Simulation summary

| Compound | Space group | System | Method | Remark | Result | experiment |
|---|---|---|---|---|---|---|
| pseudobrookite-type Ga<sub>2</sub>TiO<sub>5</sub> | - | - | r²SCAN | - | hole mass (harmonic mean over directions) 1.286 m_e; median energy of the optical transitions 7.620 eV | - |
| CrFe3PtNi | Pm | - | LAK | doubtful | density of states within about 0.2 eV of the Fermi level 0.703 states/eV per atom; spin polarisation near the Fermi level -27.28 %; largest spin moment on one atom 3.097 μB | - |
| Ni<sub>8</sub>N | Fm-3m, No. 225 | ↑↓↑↓ spin stacking of (001) planes | TASK | - | density of states within about 0.2 eV of the Fermi level 1.347 states/eV per atom; spin polarisation near the Fermi level -60.47 %; largest spin moment on one atom 0.842 μB | - |
| Mn<sub>5</sub>Ga<sub>2</sub>Pb | I-4m2, No. 119 | - | PBEsol+DMFT | not the ground state | largest lasting moment of a d shell in the paramagnet 3.167 μB; largest instantaneous moment of a d shell 3.402 μB | - |
| ZrTaSe<sub>2</sub>Te<sub>2</sub> | P-3m1, No. 164 | at 2 GPa | r2SCAN+D3(BJ) | - | lattice constant a 3.695 Å; lattice constant c 12.60 Å; density 7.638 g/cm³; mean distance to the nearest neighbour 2.726 Å; shortest distance from Ta to its first shell of neighbours 2.781 Å; longest distance from Ta to its first shell of neighbours 2.781 Å | - |
| URhAl | P-62m, No. 189 | uniaxial strain ∥ [0001]: +1.5% | PBEsol | - | volume 17.9 Å³/atom | unstrained URhAl (P-62m): volume 18.79 Å³/atom (diffraction) |
| ordered Mg<sub>0.5</sub>Hg<sub>0.25</sub>Zn<sub>0.25</sub>S | Cm, No. 8 | +3% biaxial strain parallel to (010), zero out-of-plane strain | r²SCAN | - | onset of strong absorption (10 per μm) 2.770 eV; reflectance at 589 nm 19.77 %; refractive index at 589 nm 2.582; extinction coefficient at 589 nm 0.204; refractive index at 193 nm 2.325; extinction coefficient at 193 nm 1.476 | - |
| Mg<sub>4</sub>SnSe<sub>5</sub> | R-3m, No. 166 | - | PBEsol | - | formation energy -1.07 eV/atom | - |
| CaInAsS | R3m | - | PBEsol | - | mean electron effective mass 0.06 m_e | - |
| F (elemental fluorine) | Cmce, No. 64 | - | HSE06+D3 | - | longest distance from F to its first shell of neighbours 1.389 Å | - |
| Fe<sub>7</sub>Ni<sub>2</sub> | P-3m1, No. 164 | +3.6% biaxial strain parallel to (0001), zero out-of-plane strain | r²SCAN | - | net magnetic moment 2.42 μB/atom | - |
| CBr2Se4 | Pna21 | at 1 GPa | r2SCAN+D3(BJ) | - | volume 25.3 Å³/atom | CBr2Se4 (Pna21) at ambient pressure: volume 26.82 Å³/atom (diffraction) |